{"compound": "orthorhombic TiNb2N3", "space_group": "Immm, No. 71", "system": "+1% uniaxial strain along [001]", "method": "PBE", "volume [Å³ per atom]": 10}
{"compound": "rhombohedral Hf3Zr2C2N3", "space_group": "R3m, No. 160", "system": "+1.6% biaxial strain in the (0001) plane", "method": "PBE", "volume [Å³ per atom]": 13}
{"compound": "B27 titanium monosilicide", "system": "+3% biaxial strain in the (100) plane", "method": "r2SCAN", "mean density of states in a window of roughly ±0.2 eV centred on EF [states/eV per atom]": 0.295}
{"compound": "Rb2PtS2", "space_group": "Immm", "system": "-3.6% uniaxial strain along [100], other dimensions held", "method": "PBE", "remark": "without LO-TO splitting", "highest-frequency Γ mode without LO–TO splitting [cm^-1]": 342}
{"compound": "hexagonal Mn3Sn", "space_group": "P63/mmc, No. 194", "method": "PET-OMat-S (machine-learned potential)", "enthalpy of formation [eV atom⁻¹]": 0.1}
{"compound": "SnSiSe4", "space_group": "P2", "method": "TPSS", "remark": "doubtful: it includes the strain energy of another functional's geometry", "enthalpy of formation [eV atom⁻¹]": -0.3}
{"compound": "Ca2ZrTaO6", "space_group": "P4/mmm", "method": "SevenNet-0 (machine-learned potential)", "enthalpy of formation [eV atom⁻¹]": -2.9}
{"compound": "tetragonal NiSe (nickel monoselenide)", "space_group": "P42/mmc, No. 131", "method": "WC", "mean density of states in a window of roughly ±0.2 eV centred on EF [states/eV per atom]": 0.385, "avg. Fermi velocity vF [10⁵ m/s]": 2.500}
{"compound": "trigonal Sb2S3 (diantimony trisulfide)", "space_group": "P-3m1, No. 164", "method": "LDA", "volume [Å³ per atom]": 24, "expt.": "Sb2S3 (Pnma): volume 24.41 Å³/atom (diffraction)"}
{"compound": "monoclinic Sn4PbGeTe6", "space_group": "C2/m, No. 12", "method": "r2SCAN", "computed smallest valence-to-conduction band gap at the same k-point [eV]": 0.350}
{"compound": "cuprite red copper oxide", "method": "rSCAN", "computed E_gap [eV]": 0.8, "expt.": "band gap 2.2 eV (cuprite)"}
{"compound": "SnGeSe4", "system": "ultrathin sheet, +2.4% biaxial strain in its plane", "method": "PBEsol", "ionization energy [eV]": 6.0}